Simulation summary

- CaCuSb in P63/mmc: r2SCAN meta-GGA unit-cell edge length a 4.432 Å, c 8.238 Å, crystal density 5.341 g/cm^3, average nearest-neighbour interatomic distance 2.801 Å, minimum nearest-neighbour distance 2.559 Å; vs measured: a = 4.451, c = 8.146 Å (diffraction)
- Nb3Au2 in I4/mmm, tetragonal, Pb_Au defect, 1 in 10: GGA-PBEsol unit-cell edge length a 3.388 Å, c 15.26 Å, average distance from the dopant site to its 14 nearest neighbors 3.078 Å, relative variation of the volume per atom 1.536 %
- BaPtGe3 in I4mm, tetragonal, Pd_Pt defect, 1 in 5: r2SCAN meta-GGA unit-cell edge length a 4.594 Å, c 10.28 Å, average distance from the dopant site to its 5 nearest neighbors 2.565 Å, relative variation of the volume per atom 0.144 %
- CuIn in C2/m, monoclinic, Pb_In defect (next to 6 Cu and 6 In), 1 in 15: r2SCAN meta-GGA unit-cell edge length a 12.73 Å, b 4.469 Å, c 7.439 Å, average distance from the dopant site to its 12 nearest neighbors 3.004 Å, relative variation of the volume per atom 1.602 %
- iron vanadate in Imma, orthorhombic, F_O defect (next to 1 V), 1 in 16: r2SCAN meta-GGA unit-cell edge length a 5.946 Å, b 6.178 Å, c 6.713 Å, avg. dopant–NN distance 1.974 Å, relative variation of the volume per atom -0.426 %
- MoInO4 in Cmmm, orthorhombic: r2SCAN meta-GGA unit-cell edge length a 6.650 Å, b 6.785 Å, c 3.201 Å, crystal density 6.319 g/cm^3, average nearest-neighbour interatomic distance 1.978 Å, minimum nearest-neighbour distance 1.889 Å
- Cr2C in I4/mcm: r2SCAN meta-GGA unit-cell edge length a 4.849 Å, c 4.529 Å, crystal density 7.234 g/cm^3, average nearest-neighbour interatomic distance 2.121 Å, mean Cr–neighbor distance (4 nearest neighbors) 2.121 Å
- Nb3AlC in Cmcm, orthorhombic: r2SCAN meta-GGA unit-cell edge length a 3.245 Å, b 10.88 Å, c 8.523 Å
- InGaAl2Sb4 in I-4, tetragonal, Pb_In defect, 1 in 5: r2SCAN meta-GGA unit-cell edge length a 6.273 Å, c 12.58 Å, average distance from the dopant site to its 4 nearest neighbors 2.956 Å, relative variation of the volume per atom 1.108 %
- In4Se3S in Pmm2, orthorhombic, Ge_In defect (site 4 of 4), 1 in 16: r2SCAN+D3(BJ) unit-cell edge length a 3.984 Å, b 16.69 Å, c 6.907 Å, average distance from the dopant site to its 4 nearest neighbors 2.577 Å, relative variation of the volume per atom -0.397 %
- zinc orthotitanate in Imma, orthorhombic: r2SCAN meta-GGA unit-cell edge length a 5.892 Å, b 5.974 Å, c 8.631 Å
- SrPbSe2 in P4/mmm, tetragonal, In_Pb defect, 1 in 8: r2SCAN meta-GGA unit-cell edge length a 4.394 Å, c 6.215 Å, average distance from the dopant site to its 6 nearest neighbors 3.047 Å, relative variation of the volume per atom -0.798 %
- pyrochlore-type indium disilicate, Zn_In defect, 1 in 8: r2SCAN meta-GGA unit-cell edge length a 9.408 Å, average distance from the dopant site to its 2 nearest neighbors 1.920 Å, relative variation of the volume per atom -0.744 %
- Zr6CoSn2 in P-62m, hexagonal: r2SCAN meta-GGA unit-cell edge length a 7.975 Å, c 3.498 Å; vs measured: a = 7.973, c = 3.45 Å (polycrystal, powder X-ray diffraction)
- Fr2NaTlCl6 in Fm-3m, cubic: r2SCAN meta-GGA unit-cell edge length a 10.76 Å
- silicon diselenide in P2_1/c, monoclinic, Nb_Si defect (site 2 of 2), 1 in 8: HSE06+D3 unit-cell edge length a 6.607 Å, b 16.91 Å, c 6.344 Å, average distance from the dopant site to its 4 nearest neighbors 2.488 Å, relative variation of the volume per atom 1.956 %
- Co2Al5 in P63/mmc, Ag substituting for Co (12-fold site), 1 in 8: r2SCAN meta-GGA unit-cell edge length a 7.677 Å, c 7.603 Å, average distance from the dopant site to its 12 nearest neighbors 2.716 Å, relative variation of the volume per atom 2.971 %
- UReB4 in Cmmm, orthorhombic, Nb_U defect, 1 in 4: r2SCAN meta-GGA unit-cell edge length a 7.264 Å, b 9.300 Å, c 3.538 Å, average distance from the dopant site to its 18 nearest neighbors 2.752 Å, relative variation of the volume per atom -2.127 %
- Ag2HgSiS3Te in Cm, monoclinic: HSE06 hybrid DFT unit-cell edge length a 8.250 Å, b 8.030 Å, c 7.149 Å, crystal density 5.639 g/cm^3, average nearest-neighbour interatomic distance 2.344 Å, conventional unit-cell parameter β 123.8 deg
- MgZr2In in P4/mmm, Zn substituting for Mg, 1 in 8: r2SCAN meta-GGA unit-cell edge length a 4.420 Å, c 4.429 Å, average distance from the dopant site to its 12 nearest neighbors 3.088 Å, relative variation of the volume per atom -0.918 %
- 1T-NbSe2 in P-3m1, Zr substituting for Nb, 11.1% Zr: r2SCAN+rVV10 unit-cell edge length a 3.520 Å, c 6.257 Å, average distance from the dopant site to its 6 nearest neighbors 2.653 Å, relative variation of the volume per atom 1.602 %
- Pb4S2SeTe in P4mm, tetragonal, Sb_Te defect, 1 in 4: r2SCAN meta-GGA unit-cell edge length a 4.354 Å, c 12.53 Å, average distance from the dopant site to its 6 nearest neighbors 3.120 Å, relative variation of the volume per atom -0.673 %
- Ba2YPd3Sb4 in C222, orthorhombic, Sn_Sb defect (site 2 of 3), 1 in 12: r2SCAN meta-GGA unit-cell edge length a 6.692 Å, b 6.699 Å, c 11.88 Å, average distance from the dopant site to its 4 nearest neighbors 2.720 Å, relative variation of the volume per atom -0.138 %
- CsIn3 in F222, orthorhombic: r2SCAN meta-GGA unit-cell edge length a 10.08 Å, b 10.08 Å, c 16.92 Å
- ditantalum silicide in I4/mcm, tetragonal, Ag_Si defect, 1 in 8: r2SCAN meta-GGA unit-cell edge length a 6.212 Å, c 5.056 Å, average distance from the dopant site to its 10 nearest neighbors 2.673 Å, relative variation of the volume per atom 1.575 %
- BeAl2SiN4 in I-42m, tetragonal, Sn_Al defect, 1 in 16: r2SCAN meta-GGA unit-cell edge length a 4.244 Å, c 8.463 Å, average distance from the dopant site to its 4 nearest neighbors 2.020 Å, relative variation of the volume per atom 1.314 %
- Y3Ni2CuAl3, (10-10) surface slab, about 12 Å thick (on the ordered crystal's own axes): GGA-PBEsol unit-cell edge length a 3.923 Å, b 6.880 Å, average nearest-neighbour interatomic distance 2.634 Å, vertical height h between the lowest and highest atoms 10.71 Å
- Ca2Zn2As3 in P-1, triclinic: r2SCAN meta-GGA unit-cell edge length a 4.174 Å, b 8.064 Å, c 9.627 Å
- AuAg3In8 in Pm-3m, cubic: r2SCAN meta-GGA unit-cell edge length a 6.599 Å, crystal density 8.317 g/cm^3, average nearest-neighbour interatomic distance 2.854 Å, minimum nearest-neighbour distance 2.852 Å
- K2YSbTe4 in P2/m, monoclinic: r2SCAN meta-GGA unit-cell edge length a 7.831 Å, b 4.486 Å, c 8.563 Å
- LaPtGe3 in Fmm2, orthorhombic: r2SCAN meta-GGA unit-cell edge length a 6.403 Å, b 6.411 Å, c 9.880 Å, crystal density 9.039 g/cm^3, average nearest-neighbour interatomic distance 2.638 Å, mean Ge–neighbor distance (4 nearest neighbors) 2.598 Å
- PuPt2 in Fd-3m, cubic: GGA-PBEsol unit-cell edge length a 7.601 Å; vs measured: a = 7.652 Å (cubic Laves phase (MgCu2 type))